First-principles data

Crystal  Symmetry  System  Functional  Remark  Result  experiment
InTe  Fm-3m  -2% uniaxial strain along [001]  PBE  doubtful  strain energy E<sub>s</sub> 3.200 meV atom⁻¹  -
RuNiCuAl  P4mm  +2% uniaxial strain along [001]  SevenNet-0 (machine-learned potential)  doubtful: it relaxed to a cell whose proportions differ from the given one's by over 8%  strain energy E<sub>s</sub> 0.829 meV atom⁻¹; uniaxial tensile stress (negative in compression) 1.039 GPa  -
MoAl  Cmmm  -  WC  -  near-Fermi-level density of states (DOS, window half-width ≈ 0.2 eV) 0.573 states/eV per atom; Fermi-surface average of v<sub>F</sub> 6.068 10⁵ m/s  -
EuIr2C2  Fddd  -  PBE+U  -  formation energy 0.17 eV atom⁻¹  -
cubic BaRuO<sub>3</sub>  -  -  AM05  -  average volume per atom 12.7 Å3/atom  BaRuO3 (R-3m): volume 13.78 Å³/atom (diffraction)
orthorhombic O6 Pb1 Sr1 Ti2  Pmm2  (010) biaxial strain, ε = -1.5%  GLLB-SC  -  calculated band-gap energy 3.56 eV  Pb0.5Sr0.5TiO3 (alloy): optical gap 3.55 eV (film)
Sr2HfTiO6  P4/mmm  at 3 GPa  PBEsol  -  volumetric strain -1.611 %  -
S1 Se5 Sn3  -  nanosheet  HSE06  -  calculated band-gap energy 1.56 eV  -